Calculated properties

When the (111) surface of Ru (Fm-3m) (6.5 Å film) is calculated with PBEsol, the calculated electronic band gap is 0.0 eV. Experiment gives bulk Ru (hexagonal, P63/mmc) a band gap of 0 eV (a metal, no gap).
When B1 calcium selenide is calculated with GW (G0W0 from PBEsol), the calculated electronic band gap is 3.6 eV. In experiments on CaSe (Fm-3m), the band gap is 3.85 eV (NaCl structure, 2 K, indirect, X-Gamma).
When ZnCdS2 (P-4m2) is calculated with HSE06@PBE, the calculated electronic band gap is 2.5 eV.
When SiO2 (silica) (P6_222) is calculated with r2SCAN, the calculated electronic band gap is 6.3 eV. Experimentally, SiO2 (α-quartz, P3121) has a band gap of 8.9 eV.
We ran HSE06 on the TaVO5(010) surface (P2_1/m) (5.6 Å slab) and found that its calculated electronic band gap is 3.5 eV.
We ran PBE on the (010) surface of WTiO4 (Cmmm) (3.5 Å film) and found that its calculated electronic band gap is 0.0 eV.
We ran PBEsol+D3(BJ) on zinc-blende cadmium sulfide and found that its calculated electronic band gap is 1.0 eV. In the lab, it shows a band gap of 2.5 eV (cubic, 298 K).
We ran HSE06@PBE on Pb5S4Se (Immm) and found that its calculated electronic band gap is 0.8 eV.
When a nanosheet of Mg2SnBr6 (C2/m) (1-layer slab) is calculated with PBE0@PBE, the calculated electronic band gap is 4.4 eV.
We ran PBEsol on HfSiO4 (hafnium silicate) (Cmmm) and found that its calculated electronic band gap is 1.8 eV. Experimentally, HfSiO4 (amorphous) has a band gap of 6.0 eV.
When the ZnAl3C3(11-20) surface (R3m) (6.8 Å slab) is calculated with PBEsol, the calculated electronic band gap is 0.0 eV.
When the (110) surface of TaNbSe8 (P422) (16.7 Å film) is calculated with LDA, the calculated electronic band gap is 0.0 eV.
We ran PBEsol0 on CuZn2InSe4 (Fmm2) and found that its calculated electronic band gap is 2.1 eV.
When a nanosheet of SnGeBi4Te8 (C2/m) (1-layer slab) is calculated with PBE0@PBE, the calculated electronic band gap is 1.6 eV.
When Cd2SSe (Pmn2_1) is calculated with LDA, the calculated electronic band gap is 0.6 eV.
When Zr2SnGeSi2N8 (Pm) is calculated with mBJ, the calculated electronic band gap is 2.8 eV.
When B2 FeTi is calculated with PBEsol, the calculated electronic band gap is 0.0 eV. In the lab, it shows a band gap of 0 eV (CsCl type, a metal, no gap).
We ran LDA on the PdAl2(311) surface (Fm-3m) (7.1 Å slab) and found that its calculated electronic band gap is 0.0 eV.
When Au2GaSn2Sb (P-4m2) is calculated with PBE, the calculated electronic band gap is 0.0 eV.
When the CdZnTe2(11-20) surface (P3m1) (4.4 Å slab) is calculated with HSE06@PBE, the calculated electronic band gap is 3.2 eV.
We ran PBEsol on In3GaTe4 (P-1) and found that its calculated electronic band gap is 0.0 eV.
When the SnSi5(010) surface (Imm2) (H-capped slab of thickness 11.9 Å) is calculated with r2SCAN+rVV10, the calculated electronic band gap is 0.8 eV.
When the hexagonal gallium phosphide(10-10) surface (10.1 Å slab) is calculated with HSE06@PBE, the calculated electronic band gap is 2.2 eV. Experimentally, GaP (P63mc) has a band gap of 2.19 eV (nanostructure, film, 10 K, photoluminescence excitation).
We ran PBEsol on HfTiO4 (hafnium titanate) (C2/m) and found that its calculated electronic band gap is 2.7 eV. When HfTiO4 (orthorhombic, Pbcn) is measured, the optical gap is 3.42 eV (nanostructure, nanocrystalline sputtered film, allowed indirect transition, optical transmission).
We ran HSE06@PBE on the CdPbSSe(11-20) surface (R3m) (8.2 Å slab) and found that its calculated electronic band gap is 1.9 eV.
When AgInCl4 (C2/m) is calculated with LDA, the calculated electronic band gap is 1.5 eV.
We ran HSE06+D3(BJ) on the In2AlAs2Sb(100) surface (Imm2) (6.5 Å slab) and found that its calculated electronic band gap is 0.9 eV.
When NaLi3F4 (Pm-3m) is calculated with HSE06@PBE, the calculated electronic band gap is 9.8 eV.
We ran PBE on Y2ScGaN4 (R3m) and found that its calculated electronic band gap is 0.6 eV.
When ZrS2 (zirconium disulfide) (P2_1/c) is calculated with r2SCAN, the calculated electronic band gap is 0.8 eV. Experimentally, ZrS2 (1T, P-3m1) has a band gap of 1.68 eV.
We ran r2SCAN on the AgO4I(100) surface (I-42m) (7.8 Å slab) and found that its calculated electronic band gap is 0.5 eV. In the lab, bulk AgO4I (I41/a) shows an optical gap of 1.69 eV (powder, direct, UV-vis diffuse reflectance).
We ran PBEsol on PbSbS2Br (C2/m) and found that its calculated electronic band gap is 1.1 eV.